Crystal, Symmetry, Case, expt., Method, Remark, Result
Sc2GaN3, "I4/mmm, no. 139", -, -, DFT-LDA, doubtful: the gap is so narrow that the bands may be inverted, effective mass of electrons 0.21 m₀
MgCdS2, P3m1, -, -, GGA-PBE, -, calculated energy band gap 2.03 eV
TiPtSi, "F-43m, no. 216", -, -, PET-OMAD-S (machine-learned potential), -, E_f -0.98 eV/atom
TiNbMoRu, "F-43m, no. 216", -, -, r2SCAN meta-GGA, without LO-TO splitting, ω_max(Γ) 265 cm^-1
ScYAl2N4, P4mm, -, -, MS2, -, directional harmonic mean hole mass ⟨1/m_h*⟩⁻¹ 0.385 m₀
Li4H3I, "Pm-3m, no. 221", -, -, DFT-LDA, -, cell volume per atom 14.9 Å³ per atom
α-titanium, "P6_3/mmc, no. 194", -3.6% biaxial strain in the (0001) plane, -, DFT-LDA, -, lowest optical-branch frequency at the BZ center (negative for an imaginary mode) 91.68 cm^-1
macedonite (lead titanate), -, -0.8% biaxial strain in the (001) plane, -, PBE+U, doubtful: it relaxed to a cell whose proportions differ from the given one's by over 8%, strain energy E_s 1.326 meV per atom; avg. in-plane stress (+ = tension) -1.794 GPa
GaBP2, "P-4m2, no. 115", -, -, GGA-PBE, -, effective mass of electrons 0.25 m₀
TaCo2Al, "P4/mmm, no. 123", on the lattice of TaRu2Al, unstrained TaCo2Al (phase not stated): saturation moment per atom = 0.375 μB (at 4.2 or 5 K), GGA-PBEsol, -, total magnetic moment per atom 0.50 μB/atom
TiAgCuRu, "P4mm, no. 99", -, -, GGA-PBEsol, -, cell volume per atom 14.3 Å³ per atom
hexagonal titanium diboride, -, -1.2% uniaxial strain along [1-100], unstrained TiB2 (P6/mmm): volume = 8.59 Å³/atom (diffraction), GGA-PBEsol, -, cell volume per atom 8.3 Å³ per atom